Computed values

6H-SiC (P63mc), +1% biaxial strain in the (10-10) plane by r²SCAN+D4 => volume 10.4 A^3/atom [experiment: unstrained SiC (6-layer polytype, P63mc): volume 10.36 Å³/atom (diffraction)]
HfV2B6 (P6/mmm) by GGA-PBEsol => volume 8.4 A^3/atom
rock-salt CdS, -1% uniaxial strain along [111] by PBEsol+D3(BJ) => volume 18.9 A^3/atom [experiment: unstrained CdS (F-43m): volume 24.81 Å³/atom (diffraction)]
YBC (P-6m2) by r2SCAN meta-GGA => volume 10.6 A^3/atom
Sc2AlN3 (Pmmm) by GGA-PBEsol => volume 10.4 A^3/atom
LiInTe2 (P-3m1), at 4 GPa by revTPSS => volume 24.4 A^3/atom
BaCu2As2 (P4/nmm) by r²SCAN+SOC => volume 19.9 A^3/atom
Sn2Y2Cu2As3P (Cm) by HISS => volume 22.7 A^3/atom
Hf4TeSe3 (C2) by r2SCAN meta-GGA => volume 20.4 A^3/atom
Lu4Te5S (Pm) by HSE06 hybrid DFT => volume 32.6 A^3/atom
Sr2Pd2Au2SiGe3 (C2) by GGA-PBEsol => volume 19.8 A^3/atom
Ti2VRh9 (P-3m1) by GGA-PBEsol => volume 13.5 A^3/atom
Hf2N2S (P63/mmc) by PET-OMAD-S (machine-learned potential) => volume 13.9 A^3/atom
HfSn2S2Se4 (P3m1) by rVV10 => volume 25.5 A^3/atom
Sn6SiC (P3m1), +0.75% biaxial strain in the (0001) plane by GFN1-xTB (tight binding) => volume 26.6 A^3/atom
MgAl2S4 (R-3m) by vdW-DF3-opt2 => volume 20.6 A^3/atom [experiment: MgAl2S4 (Pnma): volume 19.10 Å³/atom (diffraction)]